With r2SCAN+rVV10, we obtain for K4BaV2S8 (Ibam) a bulk modulus B0 of 26 GPa. Calculations on La4CuZn3 (P4/mmm) with r2SCAN yield a bulk modulus B0 of 51 GPa. Calculations on MgRhCu₂ (P4/mmm) with r2SCAN yield a bulk modulus B0 of 140 GPa. With r2SCAN, we obtain for Na₃BS₃ (C2/c) a bulk modulus B0 of 23 GPa. Calculations on Ca₂AuGa₂ (C2/m) with r2SCAN yield a bulk modulus B0 of 56 GPa. Calculations on Ir₃Ge₇ (Im-3m) with r2SCAN yield a bulk modulus B0 of 163 GPa. Calculations on TiVGaC (P-3m1) with r2SCAN yield a bulk modulus B0 of 169 GPa. When BaMoO4 (I41/a) is measured, the bulk modulus is 56 GPa (scheelite, high-pressure synchrotron powder X-ray diffraction). With r2SCAN, we obtain for scheelite-type BaMoO4 (I41/a) a bulk modulus B0 of 63 GPa. With r2SCAN, we obtain for GaRuSbO₆ (P4₂nm) a bulk modulus B0 of 231 GPa. Calculations on Mn2IrGa (P4/mmm) with r2SCAN yield a bulk modulus B0 of 156 GPa. When ZnO (wurtzite, P63mc) is measured, the bulk modulus is 142.6 GPa (x-ray diffraction under pressure). Calculations on ZnO (P3m1) with r2SCAN yield a bulk modulus B0 of 150 GPa. With r2SCAN, we obtain for CaZn₃Ge₂ (C2/m) a bulk modulus B0 of 64 GPa. Calculations on V3FeRu4 (R-3m) with r2SCAN yield a bulk modulus B0 of 253 GPa. With r2SCAN+rVV10, we obtain for C₇H₅O₂Cl (P-1) a bulk modulus B0 of 14 GPa. Calculations on BeSiAsP (I2₁2₁2₁) with r2SCAN yield a bulk modulus B0 of 91 GPa. Calculations on V₂CrRh (P4/mmm) with r2SCAN yield a bulk modulus B0 of 157 GPa.